DFT (r2SCAN) gives neutral Na on the K site in hexagonal KNa2 (P63/mmc) (36-atom host supercell) a near-Fermi-level density of states (DOS, window half-width ≈ 0.4 eV) of 0.549 states/eV per atom.
DFT (r2SCAN) gives an In-on-Mo substitution in rhombohedral CrV2MoO6 (R3) (sublattice concentration 1/4) (remark: not the ground state; doubtful) a cell length a of 5.066 Å, a lattice parameter c of 13.95 Å, an average bond length at the dopant site (6 nearest neighbors) of 2.167 Å and a volumetric strain based on volume per atom of 0.594 %.
DFT (r2SCAN) predicts that AlGaBi2O8 (Immm) has a formation enthalpy of -1.63 eV atom⁻¹.
hybrid DFT (HSE06) predicts that the (010) surface of Ga3Al2P4Sb (Cm) (5.9 Å film) has a theoretical minimum direct band gap of 1.167 eV.
SG4 predicts that PtCu3Zn4 (Pmma) has a near-Fermi-level density of states (DOS, window half-width ≈ 0.4 eV) of 0.297 states/eV per atom.
vdW-DF3-opt2 gives tetragonal ordered Al0.5Ga0.5P0.5As0.5 (I-4m2) a near-Fermi-level density of states (DOS, window half-width ≈ 0.4 eV) of 0.465 states/eV per atom.
DFT-PBEsol predicts that an In-on-Pb substitution in orthorhombic BaPbTi2O6 (Amm2) (sublattice concentration 1/4) (remark: doubtful: it relaxed to a cell whose proportions differ from the given one's by over 8%) has a total spin moment per cell of 1 μB and a largest atomic spin magnetic moment of 0.249 μB.
WC gives a Li-on-Ag substitution in 3R-AgInO2 (sublattice concentration 1/7) (remark: doubtful: it includes the strain energy of another functional's geometry) an energy of substitution of -2.44 eV.
DFT (r2SCAN) predicts that a Pt-on-Mo substitution in scheelite-type CaMoO4 (sublattice concentration 1/4) has a theoretical maximum bandgap in the neighbourhood of the Fermi energy of 0.708 eV and a theoretical gap between the highest occupied and lowest unoccupied levels of 0.549 eV. As measured, undoped CaMoO4 (I41/a) has a band gap of 4.76 eV (single crystal, optical absorption edge).
MS-PBEl gives the tetragonal Y2Au2Bi(100) surface (P4/mbm) (t_film = 7.9 Å) a workfunction of 3.62 eV.
DFT (r2SCAN) predicts that a neutral vanadium vacancy in tetragonal VFe4Al3 (P4/mmm) (32-atom host supercell) (remark: doubtful) has a mean outward relaxation of the nearest neighbours around the defect of -0.057 Å and a maximum change in position of a host atom of 0.106 Å.
DFT-PBEsol predicts that the (110) surface of VNi2Ga (Fm-3m) (6.1 Å film) has an E_surf of 2.08 J/m^2.
DFT (r2SCAN) gives the cubic VMnAl2(110) surface (F-43m) (t_film = 4.1 Å) (remark: doubtful) a workfunction of 4.32 eV.
DFT-PBEsol gives a neutral Ga vacancy in rhombohedral ordered In1.5Ga0.5S1.5Se1.5 (R3) (40-atom supercell, referenced to the pure elements) a defect formation energy of 3.61 eV.
PET-OMat-S (machine-learned potential) predicts that Pd2Pt5Au3Ag (Cm) has a bulk modulus of 176 GPa.
hybrid DFT (HSE06) predicts that the rhombohedral ordered CdS0.2Se0.6Te0.2(11-20) surface (R3m) (t_film = 6.5 Å) has an average nearest-neighbor distance ⟨d_NN⟩ of 2.592 Å, a height difference between the highest and lowest nuclei in the film of 5.125 Å and a shortest interatomic distance of 2.469 Å.